Calculated properties

Compound; Space group; Case; Functional; Result; experiment
Al1 As1 Ga1 Sb1; Pmm2, No. 25; -; PBEsol+D3; average volume per atom 25.8 Å³ per atom; -
Ti2Sn intermetallic; P-62m, No. 189; -; PBEsol; average volume per atom 18.2 Å³ per atom; Ti2Sn (P63/mmc): volume 17.81 Å³/atom (diffraction)
magnesium zinc cadmium selenide (Mg2ZnCdSe4); Cm, No. 8; +3% biaxial strain in the (010) plane; HISS; calculated energy band gap 2.65 eV; -
Al1 In3 N3 Sb1; Pmm2, No. 25; -; HSE06; average volume per atom 17.8 Å³ per atom; -
rhodium zinc antimonide (Rh3Zn2Sb); P-3m1, No. 164; +2% uniaxial strain along [11-20]; PBEsol; "density of states within about 0.2 eV of the Fermi energy 0.546 states/eV per atom; strain-induced change in total energy 3.025 meV atom⁻¹; tension-positive uniaxial stress 3.410 GPa"; -
lithium indium aluminum selenide (Li2InAlSe4); I-42m, No. 121; -; PET-MAD-S 1.6 (machine-learned potential); bulk modulus K 38 GPa; -
magnesium cadmium sulfide (MgCd2S3); P-3m1, No. 164; -; WC; average volume per atom 19.1 Å³ per atom; -
manganese selenide (MnSe); I-4m2, No. 119; -; DD-r2SCANH; maximum local spin moment 4.518 μ_B; -